Calculated properties

We ran WC on Pt and found that its cell volume per atom is 15.2 A^3/atom. As measured, Pt (Fm-3m) has a volume of 15.09 Å³/atom (diffraction). When V4ON3 in No. 221 is calculated with r²SCAN, the formation energy is -1.29 eV atom⁻¹. When the (11-20) surface of TiSiC2 in P63mc (6.4 Å film) is calculated with GGA-PBE, the electron affinity χ is 3.64 eV. We ran SevenNet-l3i5 (machine-learned potential) on Au on a lattice site in Pd (1 in 27) and found that its energy of substitution is -0.28 eV. When ReMoS2Se2 in No. 8 is calculated with PBE+D3(BJ), the mean interlayer spacing ⟨d⟩ is 6.241 Å. We ran PBE+D2 on Li4NH(110) surface in No. 88 (8.5 Å film) and found that its electron affinity χ is 1.56 eV. When MnP-type RuAs(001) surface (9.5 Å film) is calculated with LDA (remark: doubtful: it includes the strain energy of another functional's geometry), the surface formation energy is 1.88 J m-2. When W3GeSi5 in No. 8 is calculated with r²SCAN, the near-Fermi-level density of states (DOS, window half-width ≈ 0.4 eV) is 0.109 states/eV per atom. We ran RPBE on a nanosheet of LuLaTe6 and found that its workfunction is 4.75 eV. We ran r²SCAN on tetragonal scheelite VBiO4 and found that its calculated band gap is 2.39 eV. We ran rVV10 on rhombohedral ZnIn2S4 in R3m (remark: doubtful: it includes the strain energy of another functional's geometry) and found that its formation energy is -0.69 eV atom⁻¹. We ran GGA-PBE on a neutral N vacancy defect (site 1 of 2) in beta-Si3N4 in No. 176 (28-atom cell, N-rich) and found that its ΔEf is 5.58 eV.